Computed values

Ba3OS4Si (space group R3m), lattice fixed to that of Ba3GeS4O by HSE06 → theoretical minimum direct band gap 3.954 eV
AlGaSSe2 (space group Cc), biaxially strained by -3% in the (001) plane by PBEsol → theoretical minimum direct band gap 2.040 eV
CaFH2Rb (space group P4/mmm), under uniaxial strain of +0.8% in the [100] direction by DSH → theoretical minimum direct band gap 6.170 eV
GeO4Sr3 (space group Amm2) by N12-SX → theoretical minimum direct band gap 3.125 eV
GeSi7 (space group Cm), lattice fixed to that of SnSi7 by r2SCAN → theoretical minimum direct band gap 1.168 eV
F4O4P3Sb (space group P1), lattice fixed to that of AsP3O4F4 by DD-PBE0+SOC → theoretical minimum direct band gap 6.318 eV
monoclinic NO2 (space group P21/c), at 6 GPa by HSE06+D3 → theoretical minimum direct band gap 4.136 eV
CMgO3 (space group P321) by MS0 → theoretical minimum direct band gap 5.979 eV
CsNaCdO2 (space group C2/m) by r2SCAN → theoretical minimum direct band gap 1.889 eV
LiMg2NTe (space group P4/mmm) by HSE06 → theoretical minimum direct band gap 1.932 eV
C5GeSi4 (space group I-4m2) by r2SCAN → theoretical minimum direct band gap 1.938 eV
N4WY2 (space group Fddd) by TASK → theoretical minimum direct band gap 2.188 eV
Ba2BiKO5 (space group Immm) by evGW@r2SCAN → theoretical minimum direct band gap 3.770 eV
BrC2N2Rb (space group C2/m), biaxially strained by -2.25% in the (001) plane by PBEsol → theoretical minimum direct band gap 5.358 eV
CaS4W (space group I41/a) by DD-RSH-CAM → theoretical minimum direct band gap 2.104 eV
wurtzite CdTe (space group P63mc), at 2 GPa by HSEsol → theoretical minimum direct band gap 1.695 eV [experiment: CdTe (P63mc): band gap = 1.47 eV (film, UV-Vis absorption)]
MgN2Ti (space group R-3m) by WC → theoretical minimum direct band gap 1.448 eV
Cl2CuK (space group I-42d) by HSE06 → theoretical minimum direct band gap 2.999 eV
ScAlN2 (space group I41/amd), +0.75% biaxial strain in the (001) plane by PBEsol → theoretical minimum direct band gap 0.952 eV
Ca2Y4SO7 (space group R3m) by HSE06 → theoretical minimum direct band gap 4.804 eV
N2WZn (space group P63/mmc), -2.25% (10-10) biaxial strain, out-of-plane dimension fixed by MN12-SX → theoretical minimum direct band gap 2.566 eV
wurtzite CdSe (space group P63mc), +2% (10-10) biaxial strain, out-of-plane dimension fixed by HSEsol → theoretical minimum direct band gap 1.332 eV, E_strained − E_unstrained 8.267 meV/atom, mean in-plane stress σ_∥ (positive = tensile) 2.283 GPa [experiment: unstrained CdSe (P63mc): band gap = 1.7 eV (300 K)]
zinc-blende SZn (space group F-43m), [001] axis strained by +2%, remaining dimensions unchanged by r2SCAN → theoretical minimum direct band gap 2.586 eV [experiment: unstrained SZn (sphalerite, F-43m): band gap = 3.6 eV]
Cl6Cu2Te (space group R-3) by B3PW91 → theoretical minimum direct band gap 3.115 eV